Within PBEsol, low quartz (silica) ((0001) plane strained biaxially by +2%) is found to have an a-axis length of 5.057 Å, a cell length c of 5.439 Å, a crystal density of 2.485 g/cm3, a nearest-neighbor distance averaged over all atoms of 1.622 Å, a distance from silicon to the closest atom in its first coordination shell of 1.622 Å and a longest center-to-vertex distance in the Si coordination polyhedron of 1.624 Å. Experiment gives unstrained SiO2 (P3221) a = 4.913, c = 5.405 Å (diffraction). Experiment gives unstrained SiO2 (β-quartz (low-temperature, trigonal), P3121) a density of 2.65 g/cm³ (298 K).

Within PBE, VNb2TaO8 (space group P2/m, monoclinic) (+1% [100] uniaxial strain) is found to have an a-axis length of 4.891 Å, a unit-cell parameter b of 2.954 Å, a cell length c of 9.657 Å, a crystal density of 6.495 g/cm3, a nearest-neighbor distance averaged over all atoms of 1.979 Å and a distance from vanadium to the closest atom in its first coordination shell of 1.980 Å.

PbH2GeO4 (space group I-42d) (at 6 GPa) was studied in r²SCAN, where its a-axis length equals 7.270 Å, its cell length c equals 6.662 Å, its crystal density equals 6.524 g/cm3 and its nearest-neighbor distance averaged over all atoms equals 1.435 Å.

Cs2CuCrF6 (space group I4/mmm, tetragonal) was studied in PBE+U, where its a-axis length equals 6.823 Å and its cell length c equals 7.839 Å.

Within PBE+D3(BJ), ZrTiI8 (space group C2, monoclinic) is found to have an a-axis length of 13.30 Å, a unit-cell parameter b of 8.156 Å, a cell length c of 6.939 Å, a crystal density of 5.092 g/cm3, a nearest-neighbor distance averaged over all atoms of 2.717 Å and an interaxial angle β in the conventional cell of 90.38 degrees.

Sc2AlN3 (space group Immm, orthorhombic) was studied in PBEsol, where its a-axis length equals 3.061 Å, its unit-cell parameter b equals 4.419 Å, its cell length c equals 9.157 Å, its crystal density equals 4.261 g/cm3 and its nearest-neighbor distance averaged over all atoms equals 2.126 Å.

Na8Ti3SnO12 (space group C2, monoclinic) (pressure: 8 GPa) was studied in PBEsol, where its a-axis length equals 5.264 Å, its unit-cell parameter b equals 9.123 Å, its cell length c equals 10.61 Å, its crystal density equals 4.220 g/cm3, its nearest-neighbor distance averaged over all atoms equals 2.054 Å and its distance from sodium to the closest atom in its first coordination shell equals 2.174 Å.

Within PBE, NbWO4 (space group Cmmm, orthorhombic) ((001) plane strained biaxially by -1.2%) is found to have an a-axis length of 6.953 Å, a unit-cell parameter b of 7.016 Å, a cell length c of 2.828 Å, a crystal density of 8.204 g/cm3, a nearest-neighbor distance averaged over all atoms of 1.993 Å and a distance from tungsten to the closest atom in its first coordination shell of 1.959 Å.

Within PBEsol, LaB3O6 (space group C2/c) (-1.2% biaxial strain in the (001) plane) is found to have an a-axis length of 9.765 Å, a unit-cell parameter b of 8.048 Å, a cell length c of 6.466 Å, a crystal density of 4.312 g/cm3, a nearest-neighbor distance averaged over all atoms of 1.478 Å and a distance from oxygen to the closest atom in its first coordination shell of 1.333 Å. When LaB3O6 (C2/c) is measured, b = 8.172 Å (structure refinement in I2/c, on the paper's own axes). When unstrained LaB3O6 (monoclinic, C2/c) is measured, the density is 4.18 g/cm³ (single crystal).

Ta3W3N4 (space group P4mm, tetragonal) was studied in PBEsol, where its a-axis length equals 3.019 Å, its cell length c equals 12.58 Å, its crystal density equals 16.66 g/cm3 and its nearest-neighbor distance averaged over all atoms equals 2.169 Å.

Within PBEsol, HfNbTi2Si4 (space group Pmmm, orthorhombic) ((001) plane strained biaxially by -2%) is found to have an a-axis length of 3.546 Å, a unit-cell parameter b of 4.354 Å, a cell length c of 7.723 Å, a crystal density of 6.677 g/cm3, a nearest-neighbor distance averaged over all atoms of 2.593 Å and a distance from silicon to the closest atom in its first coordination shell of 2.556 Å.

Within PBE, HfTaNb4N6 (space group P3m1, trigonal) is found to have an a-axis length of 3.142 Å, a cell length c of 15.34 Å, a crystal density of 10.32 g/cm3 and a nearest-neighbor distance averaged over all atoms of 2.210 Å.

Within PBE, Nb2CN (space group Imma, orthorhombic) (+0.5% [100] uniaxial strain) is found to have an a-axis length of 4.451 Å, a unit-cell parameter b of 4.439 Å, a cell length c of 17.94 Å, a crystal density of 7.939 g/cm3, a nearest-neighbor distance averaged over all atoms of 2.196 Å and a distance from carbon to the closest atom in its first coordination shell of 2.171 Å.

InGaBi2 (space group R3m) (+0.8% biaxial strain in the (0001) plane) was studied in LDA, where its a-axis length equals 4.601 Å, its cell length c equals 22.32 Å, its crystal density equals 7.335 g/cm3, its nearest-neighbor distance averaged over all atoms equals 2.764 Å, its distance from indium to the closest atom in its first coordination shell equals 2.853 Å and its longest center-to-vertex distance in the In coordination polyhedron equals 2.880 Å.

HfTiSi2 (space group Pmc21, orthorhombic) (+1.2% [100] uniaxial strain) was studied in PBEsol, where its a-axis length equals 3.741 Å, its unit-cell parameter b equals 5.099 Å, its cell length c equals 6.646 Å, its crystal density equals 7.401 g/cm3, its nearest-neighbor distance averaged over all atoms equals 2.530 Å and its distance from hafnium to the closest atom in its first coordination shell equals 2.613 Å.

HfZr3O8 (space group P-4m2, tetragonal) was studied in PBE, where its a-axis length equals 3.617 Å, its cell length c equals 10.56 Å, its crystal density equals 6.976 g/cm3 and its nearest-neighbor distance averaged over all atoms equals 2.075 Å.

Within PBE, Rb6BiAs (space group P4/mmm, tetragonal) (pressure: 4.5 GPa) is found to have an a-axis length of 5.761 Å, a cell length c of 8.259 Å, a crystal density of 4.826 g/cm3, a nearest-neighbor distance averaged over all atoms of 3.515 Å, a distance from rubidium to the closest atom in its first coordination shell of 3.485 Å and a longest center-to-vertex distance in the Rb coordination polyhedron of 4.337 Å.

Nb4C3Si MAX phase was studied in PBEsol, where its a-axis length equals 3.151 Å, its cell length c equals 22.88 Å, its crystal density equals 7.355 g/cm3 and its nearest-neighbor distance averaged over all atoms equals 2.251 Å.

Within PBE+D3(BJ), 2H-tin disulfide (space group P-3m1, trigonal) is found to have an a-axis length of 3.670 Å, a cell length c of 5.777 Å, a crystal density of 4.505 g/cm3, a nearest-neighbor distance averaged over all atoms of 2.584 Å, a distance from tin to the closest atom in its first coordination shell of 2.584 Å and a longest center-to-vertex distance in the Sn coordination polyhedron of 2.584 Å. In the lab, it shows a = 3.639, c = 5.884 Å (CdI2 type) and a density of 4.3 g/cm³.

Mo3VSe8 (space group Pmm2, orthorhombic) was studied in r2SCAN+D3(BJ), where its a-axis length equals 3.306 Å, its unit-cell parameter b equals 12.83 Å, its cell length c equals 5.737 Å, its crystal density equals 6.624 g/cm3, its nearest-neighbor distance averaged over all atoms equals 2.506 Å and its distance from selenium to the closest atom in its first coordination shell equals 2.470 Å.

Within r²SCAN, GeC3O8 (space group C2, monoclinic) ((001) plane strained biaxially by +3%) is found to have an a-axis length of 6.097 Å, a unit-cell parameter b of 6.083 Å, a cell length c of 5.952 Å, a crystal density of 3.560 g/cm3, a nearest-neighbor distance averaged over all atoms of 1.401 Å and a distance from carbon to the closest atom in its first coordination shell of 1.364 Å.

Sb2FeAlO6 (space group C2/m, monoclinic) was studied in PBEsol, where its a-axis length equals 5.596 Å, its unit-cell parameter b equals 5.256 Å, its cell length c equals 7.483 Å, its crystal density equals 6.373 g/cm3, its nearest-neighbor distance averaged over all atoms equals 1.923 Å and its interaxial angle β in the conventional cell equals 90.13 degrees.

VPtNi (space group Pmmm) (+3% biaxial strain in the (001) plane) was studied in PBEsol, where its a-axis length equals 2.736 Å, its unit-cell parameter b equals 3.699 Å, its cell length c equals 7.812 Å, its crystal density equals 12.80 g/cm3, its nearest-neighbor distance averaged over all atoms equals 2.527 Å and its distance from nickel to the closest atom in its first coordination shell equals 2.436 Å.

Within rVV10, VFeP2S6 (space group C2) (at 4 GPa) is found to have an a-axis length of 5.730 Å, a unit-cell parameter b of 10.31 Å, a cell length c of 6.323 Å, a crystal density of 3.355 g/cm3, a nearest-neighbor distance averaged over all atoms of 2.124 Å and a distance from iron to the closest atom in its first coordination shell of 2.377 Å.